MgCdZn₂Te₄ (#82) was studied in r2SCAN, where its volume per atom equals 31 A^3/atom.
In experiments on Na2Ca2(CO3)3 (Amm2), the volume is 12.26 Å³/atom (293 K, diffraction). shortite Na₂Ca₂(CO₃)₃ was studied in r2SCAN+rVV10, where its volume per atom equals 12 A^3/atom.
Within r2SCAN, Lu₃Ni₆Si₂ (#229) is found to have a volume per atom of 14 A^3/atom.
Within r2SCAN+rVV10, Hf₂TiN (#194) is found to have a volume per atom of 16 A^3/atom.
Within r2SCAN, Sr₃Ga₂P₄ (#15) is found to have a volume per atom of 25 A^3/atom.
In the lab, Ca2CdAs2 (Cmc21) shows a volume of 25.44 Å³/atom (296 K, diffraction). Ca₂CdAs₂ (#36) was studied in optB86b-vdW, where its volume per atom equals 25 A^3/atom.
Bi₁₆Sc₁₅InO₄₈ (#146) was studied in r2SCANh, where its volume per atom equals 14 A^3/atom.
Within r2SCAN+rVV10, SrGeSe₂ (#14) is found to have a volume per atom of 28 A^3/atom.
Within r2SCAN, Y3Ni2Ge3 (Cmcm) is found to have a volume per atom of 19 A^3/atom.
Within r2SCANh, Co8RuGe8Te7 (P1) is found to have a volume per atom of 17 A^3/atom.
Ca3Ni6Sb4As2 (Immm) was studied in r2SCAN, where its volume per atom equals 19 A^3/atom.
Within PBEsol, layered perovskite Sr₂MoO₄ is found to have a volume per atom of 14 A^3/atom.
Within r2SCAN, ScNiB₂ (#62) is found to have a volume per atom of 10 A^3/atom.
CuMnTiS4 (Imma) was studied in r2SCAN, where its volume per atom equals 18 A^3/atom.
BaGe₂O₅ (#64) was studied in HSEsol, where its volume per atom equals 12 A^3/atom.
Rb₃Bi₂I₆Br₃ (#164) was studied in r2SCAN+rVV10, where its volume per atom equals 43 A^3/atom.